Pt5Al3 (Pbam): theory against experiment

Density. Calculations give 15.24 g/cm³ with DFT (PBEsol), 14.74 g/cm³ with DFT (PBE) and 15.09 g/cm³ with DFT (r2SCAN). Experiment gives 15.342 g/cm³ (X-ray).

Formation energy. Calculations give -0.903 eV/atom with DFT (PBE), -0.96 eV/atom with DFT (r2SCAN), -1.097 eV/atom with hybrid DFT (HSE06), -0.912 eV/atom with PET-OMAD-S (machine-learned potential), -0.919 eV/atom with DFT (PBEsol), -0.921 eV/atom with r2SCAN+SOC and -0.887 eV/atom with BEEF-vdW. Measurements give -704 kJ/mol, or -0.9121 eV/atom (formation enthalpy, quoted from the de Boer and Pretorius compilations).